Crystal; Symmetry; System; experimental value; Method; Remark; Result
MgCoAu; Amm2; at 2.5 GPa; -; GGA-PBE; -; "a-axis length 4.304 Å; lattice parameter b 8.517 Å; lattice parameter c 5.027 Å; ρ_calc 10.10 g/cm3; mean nearest-neighbour distance 2.592 Å; smallest first-neighbour distance of magnesium 2.673 Å"
Mo2CoNiSi2; R-3m; -1% biaxial strain in the (0001) plane; -; MACE-MPA-0 (machine-learned potential); doubtful: it relaxed to a cell whose proportions differ from the given one's by over 8%; "E_strained − E_unstrained 0.969 meV/atom; half-trace of the in-plane stress tensor (compression negative) -1.065 GPa"
SnGeSi2O8; P3; at 8 GPa; -; GGA-PBE; doubtful; hole effective mass mh* harmonically averaged over directions 1.080 m₀
Ti6GaSn; P-6m2; -; -; r²SCAN; doubtful; DOS within ~0.2 eV of EF 0.668 states/eV per atom
Ga7AlP8; P3m1; -2% biaxial strain in the (0001) plane; -; r²SCAN; -; calculated min. direct gap 2.230 eV
Al2Ti; Fm-3m; -; Al2Ti (Cmmm): volume = 16.09 Å³/atom (diffraction); GGA-PBEsol; -; V/N 19 Å3/atom
ZnSn2GeO4; Cm; -1.2% biaxial strain in the (100) plane; -; HSE06@PBE; -; calculated min. direct gap 2.667 eV
CuCoAl2; P4/mmm; on the lattice of TiCoAl2; -; GGA-PBEsol; -; "DOS within ~0.2 eV of EF 0.646 states/eV per atom; average Fermi velocity 4.244 10⁵ m/s"
Tl3BiF6; Fm-3m; -; -; GGA-PBEsol; -; electron effective mass 0.82 m₀
InGaAlN3; P3m1; -; -; LDA; -; electron effective mass 0.16 m₀
B2 TaRu; Pm-3m; -; "a = 3.187 Å (diffraction); TaRu (L1_0, P4/mmm): density = 14.83 g/cm³"; GGA-PBE; -; "ρ_calc 14.65 g/cm3; mean nearest-neighbour distance 2.749 Å; a-axis length 3.174 Å; mean distance d_avg of the 8 nearest atoms from the Ta site 2.749 Å"
Cr3Si4As2; C222; on the lattice of V3Si4As2; -; LDA; -; "DOS within ~0.2 eV of EF 0.739 states/eV per atom; spin polarisation near the Fermi level 21.94 %; maximum spin magnetic moment on a single atom 0.697 μ_B"
TaNi3GeSi3; Pm; -0.75% biaxial strain in the (001) plane; -; revTPSS; -; "DOS within ~0.2 eV of EF 0.388 states/eV per atom; E_strained − E_unstrained 1.437 meV/atom; half-trace of the in-plane stress tensor (compression negative) -1.762 GPa"
GaAlAsSb; R3m; +2% uniaxial strain along [0001]; -; GW (G₀W₀@PBEsol); -; calculated Eg 0.9 eV
AgCrS2; R3m; -2% uniaxial strain along [0001]; AgCrS2 (R3m): ordered moment = 2.66 μB (for Cr, at 1.5 K, by neutron diffraction, on a powder); GGA-PBE; -; "maximum spin magnetic moment on a single atom 2.722 μ_B; E_strained − E_unstrained 2.828 meV/atom; tension-positive uniaxial stress -2.369 GPa"
ScZnAlC2; P-4m2; at 4.5 GPa; -; GGA-PBE; -; V/N 13 Å3/atom
YbC6; P63/mmc; -0.75% biaxial strain in the (0001) plane; -; GGA-PBEsol; -; "DOS within ~0.4 eV of EF 0.333 states/eV per atom; E_strained − E_unstrained 2.948 meV/atom; half-trace of the in-plane stress tensor (compression negative) -6.274 GPa"
Bi3AlO6; R3; -; -; HSE06@PBE; -; calculated Eg 3.5 eV
CrN; I4/mmm; +2.4% biaxial strain in the (001) plane, other dimensions held; unstrained CrN (NaCl type): ordered moment = 2.4 μB (for Cr, low temperature, neutron diffraction); GGA-PBEsol; -; maximum spin magnetic moment on a single atom 2.203 μ_B
Zr3Sn; Fm-3m; +4.5% uniaxial strain along [111], other dimensions held; -; SevenNet-0 (machine-learned potential); -; lowest zone-centre optic mode frequency (negative when imaginary) 81.57 1/cm
hcp Pd; -; +6.75% shear strain between [1-100] and [0001]; -; CHGNet 0.3.0 (machine-learned potential); -; lowest zone-centre optic mode frequency (negative when imaginary) 62.33 1/cm
PbGeAs2; R3m; -; -; rev-vdW-DF2; -; heat of formation 0.1 eV atom⁻¹
CsSnBr2I; Amm2; -; -; PBE+D3(BJ); -; V/N 43 Å3/atom
HfGe2TiO8; C2/m; +1% biaxial strain in the (010) plane; -; GW (G₀W₀@PBE); -; calculated min. direct gap 3.107 eV
Sr2SnZrO6; P4/mmm; -; -; MACE-MPA-0 (machine-learned potential); -; V/N 14 Å3/atom
Mg2SSe; R3m; -; -; GGA-PBE; -; V/N 25 Å3/atom
GaAsP2Se6; R3; -; -; vdW-DF-cx; -; heat of formation -0.1 eV atom⁻¹
Ag6MnNi2O6; C2/c; -; -; PBE+U; -; heat of formation -0.6 eV atom⁻¹
Ba2HfVO6; P4/mmm; -; -; GGA-PBE; -; net magnetization 0.1 μB/atom
rock-salt CdS; -; started as Pmmn; "a = 5.464 Å (powder); CdS (greenockite, hexagonal, P63mc): density = 4.82 g/cm³"; PBE+D3(BJ); -; "ρ_calc 5.995 g/cm3; mean nearest-neighbour distance 2.715 Å; a-axis length 5.429 Å; shortest interatomic distance involving Cd 2.715 Å"
Cd2Zn6S6TeSe; Pm; +3% biaxial strain in the (100) plane; -; GGA-PBEsol; -; electron effective mass 0.12 m₀
CsCl-type AgLi; -; -; -; PBEsol+D3(BJ); -; "DOS within ~0.2 eV of EF 0.293 states/eV per atom; average Fermi velocity 10.31 10⁵ m/s; modulus of rigidity (Hill average) 20.13 GPa; isotropic Young's modulus in the Voigt–Reuss–Hill (VRH) scheme 54.59 GPa; elastic stiffness coefficient c11 70.99 GPa; elastic stiffness coefficient c12 59.32 GPa"